First-principles data

1. Mg2GeO4 (R-3), neutral V_Mg center (site 1 of 2), 42-atom simulation cell, with respect to the elemental phases: LDA (remark: doubtful: it includes the strain energy of another functional's geometry) formation energy 10.1 eV
2. Hf2Te3 (P21/m): PET-OMAD-S (machine-learned potential) formation energy from the elements -0.8 eV per atom
3. Sc3RhGa3Si2 (P31m), Mg substituting for Sc, 1 in 9: PBEsol N(E) within ~0.4 eV of E_F 0.310 states/eV per atom
4. TaMn2Si (Fm-3m), Ga substituting for Si, 1 in 8: r2SCAN energy of substitution 0.9 eV
5. CsGaS3 (P21/c), Ge substituting for Ga, 1 in 8: r2SCAN+rVV10 total magnetic moment per cell 1 μ_B, largest local magnetic moment (spin contribution) 0.192 μ_B
6. ordered Ge0.875Si0.125 (P21/m): N12 theoretical ε(lowest unoccupied) − ε(highest occupied) 0.000 eV
7. YPd6Al (P4/mmm), neutral H interstitial, 32-atom cell: r2SCAN+D3(BJ) N(E) within ~0.4 eV of E_F 0.542 states/eV per atom
8. Nb2Sn3Pb (Fdd2): r2SCAN polycrystalline shear wave velocity 2.271 km s⁻¹, θ_D from the mean sound velocity 265.7 K
9. CoAg3Ti3Al (C222): MACE-MPA-0 (machine-learned potential) (remark: doubtful: it relaxed to a cell whose proportions differ from the given one's by over 8%) atomic volume 16 A^3/atom
10. CaBi2ZrO6 (R3), neutral Zr_Bi center (site 2 of 2), 30-atom simulation cell, with respect to the elemental phases: PBEsol formation energy -4.7 eV
11. Ca2Ru2O7 (I41/amd), Pd_Ru center, 1 out of 8: r2SCAN+SOC N(E) within ~0.4 eV of E_F 0.665 states/eV per atom
12. Rb2ZnAsH (100) (P21/m), 13.4 Å thick film: LDA electron affinity 1.2 eV
13. Sc4BiSe2 (P21/m), neutral V_Sc center (8-fold site), 28-site supercell: r2SCAN+SOC N(E) within ~0.4 eV of E_F 0.673 states/eV per atom
14. CdSnGe2O6 (001) (C2/c), 7.9 Å thick film: LDA (remark: doubtful: it includes the strain energy of another functional's geometry) γ_surf 1.0 J m-2
15. WMo3Se4Te4 (Pmm2): rVV10 theoretical widest gap in the density of states around E_F 0.701 eV, theoretical ε(lowest unoccupied) − ε(highest occupied) 0.701 eV
16. ordered In0.75Al0.25P (I-42m), Zn_In center (site 1 of 2), 1 out of 12: PBEsol theoretical widest gap in the density of states around E_F 1.222 eV, theoretical ε(lowest unoccupied) − ε(highest occupied) 0.000 eV; vs measured: In0.75Al0.25P (alloy, P63mc): band gap = 2.05 eV (nanostructure, 300 K, cathodoluminescence)
17. Sn2NiF6 (10-10) (P-3), 20.3 Å thick film: HSE03 electron affinity 2.8 eV
18. ordered Zr0.5Ti1.5CS (11-20) (P3m1), 8.1 Å thick film: MS-B86bl (remark: doubtful: it includes the strain energy of another functional's geometry) γ_surf 2.2 J m-2
19. FeN4 (P-1): LDA net spin moment 0.0 μB per atom
20. Y2Ir4RhB4 (Fmmm), neutral V_Y center, 33-site supercell: PBEsol N(E) within ~0.4 eV of E_F 0.192 states/eV per atom
21. ordered Sn0.2Ge0.8S0.8Te0.2 (11-20) (R3m), 3.9 Å thick film: PBEsol valence band maximum below the vacuum level 4.9 eV
22. LaV6Sn6 (P6/mmm): HSEsol N(E) within ~0.4 eV of E_F 0.371 states/eV per atom
23. Ni8Ga2Sb (C2/m): PET-OMat-S (machine-learned potential) bulk modulus B_0 165 GPa
24. Li3LaAs2, (10-10) slab, around 11 Å in thickness: HSE06 valence band maximum below the vacuum level 4.1 eV